[DFT-PBEsol] Zr2PtPd (Cmmm): formation energy per atom = -0.78 eV/atom
[vdW-DF3-opt1] Ru2Rh (P-6m2, No. 187): mean atomic volume = 13.5 Å³/atom
[MACE-MPA-0 (machine-learned potential)] Na2CdZn3AlGaSe8 (P1): mean atomic volume = 26.4 Å³/atom
[DFT-r2SCAN] Ba2Sn3O8 (C2/m), +0.75% biaxial strain in the (001) plane: lowest ω_opt(Γ) (< 0 if imaginary) = 94.67 cm^-1
[DFT-HSE06] Cs3AuBr2 (I4/mmm, No. 139), with the lattice vectors of Cs3AuI2: calculated band-gap energy = 3.43 eV
[DFT-PBEsol] Ir2CdAl (P4/mmm, No. 123): elastic constant C13 = 182.4 GPa, elastic constant C33 = 244.4 GPa, elastic constant C44 = 120.3 GPa, νH = 0.321, polycrystalline longitudinal sound velocity = 4.686 km s⁻¹, aggregate shear-wave velocity VS = 2.405 km s⁻¹
[rVV10] PoCl (C2/m, No. 12): calculated lowest direct bandgap = 0.359 eV
[DFT (LDA)] LaFeIrSi2 (I-4m2, No. 119) (remark: doubtful: it includes the strain energy of another functional's geometry): formation energy per atom = -0.88 eV/atom
[r2SCAN+D4] Zn2Si2PAs3 (C2, No. 5): calculated band-gap energy = 1.40 eV
[DFT-r2SCAN] ordered AlAs0.2Sb0.8 (R3m, No. 160): crystal density = 4.116 g/cm3, mean nearest-neighbour distance = 2.607 Å, a-axis lattice constant = 4.299 Å, average Al-site bond length (4 nearest neighbors) = 2.634 Å
[DFT-PBEsol] marcasite iron disulfide (Pnnm, No. 58), -0.75% isotropic strain within the (001) plane: mean atomic volume = 12.9 Å³/atom; vs experiment: unstrained FeS2 (Pnnm): volume 13.61 Å³/atom (diffraction)
[CHGNet 0.3.0 (machine-learned potential)] L12 Ni3Ge, -3% isotropic strain within the (111) plane: lowest ω_opt(Γ) (< 0 if imaginary) = 40.59 cm^-1
[r2SCAN0] chalcopyrite copper gallium diselenide: calculated band-gap energy = 2.25 eV; vs experiment: band gap 1.67 eV (chalcopyrite)
[DFT-HSE06] V4WRu (Cmmm, No. 65), -2% isotropic strain within the (001) plane: DOS near EF (about ±0.2 eV) = 0.380 states/eV per atom, strain energy per atom = 15.21 meV/atom, avg. in-plane stress (+ = tension) = -9.074 GPa
[DFT-r2SCAN] TiNi5Al4 (P4/mmm, No. 123): DOS near EF (about ±0.2 eV) = 0.625 states/eV per atom
[HISS+SOC] MgCu5 (P6/mmm, No. 191): calculated band-gap energy = 0.00 eV
[rVV10] MoSnS2Se2 (P-6m2) (remark: doubtful: it relaxed to a cell whose proportions differ from the given one's by over 8%): formation energy per atom = -0.34 eV/atom
[M06] Li2CdGeSe2S2 (P1, No. 1): calculated lowest direct bandgap = 3.852 eV
[SevenNet-l3i5 (machine-learned potential)] Cu3Ti-type Cu3Sn: mean atomic volume = 14.4 Å³/atom; vs experiment: volume 14.05 Å³/atom (diffraction)
[r2SCAN+D3(BJ)-ATM] CsScS2 (P63/mmc, No. 194), P = 3 GPa: calculated band-gap energy = 1.94 eV
[DFT-r2SCAN] PdIn (P213, No. 198): a-axis lattice constant = 5.228 Å, crystal density = 10.28 g/cm3, mean nearest-neighbour distance = 2.754 Å, minimum nearest-neighbour distance for Pd = 2.754 Å
[MACE-MPA-0 (machine-learned potential)] Cd4SnTe5 (R-3m): formation energy per atom = -0.32 eV/atom
[DFT-PBEsol] NaKAuP (Ama2, No. 40): mean atomic volume = 24.6 Å³/atom
[DFT-HSE06] BeCN2 (I-4m2, No. 119), P = 2.5 GPa: a-axis lattice constant = 2.947 Å, c lattice constant = 8.532 Å, crystal density = 2.198 g/cm3, mean nearest-neighbour distance = 1.347 Å, shortest Be–X distance (X in the first shell) = 1.735 Å, maximum distance from Be to its first-shell neighbors = 1.735 Å
[DFT (LDA)] RuRhNiAl3 (P4mm): mean atomic volume = 12.5 Å³/atom
[SevenNet-0 (machine-learned potential)] ordered Hf0.5Ti0.5Fe2 (F-43m, No. 216): formation energy per atom = -0.39 eV/atom
[DFT-r2SCAN] Ce2N2Se (P-3m1, No. 164), -1% isotropic strain within the (0001) plane: strain energy per atom = 2.617 meV/atom, avg. in-plane stress (+ = tension) = -2.294 GPa
[DFT-PBEsol] CoPt4Ni (P4/mmm): aggregate shear-wave velocity VS = 2.450 km s⁻¹, ΘD (elastic) = 341.9 K
[DFT-r2SCAN] MoV3C4 (Pmm2, No. 25): DOS near EF (about ±0.2 eV) = 0.688 states/eV per atom
[GFN1-xTB (tight binding)] β-Sn (I41/amd), +1.6% biaxial strain in the (100) plane (remark: doubtful): mean atomic volume = 21.7 Å³/atom; vs experiment: unstrained Sn (I41/amd): volume 27.06 Å³/atom (298 K, diffraction)
[DFT-PBEsol] Ru8Ga (I4/mmm, No. 139): elastic constant C33 = 482.8 GPa, elastic constant C44 = 194.5 GPa, νH = 0.273, polycrystalline longitudinal sound velocity = 6.506 km s⁻¹, aggregate shear-wave velocity VS = 3.636 km s⁻¹, ΘD (elastic) = 506.1 K
[r2SCAN+D3(BJ)-ATM] Mg5S4Te (I-4m2), -1% biaxial strain in the (001) plane: mean atomic volume = 24.2 Å³/atom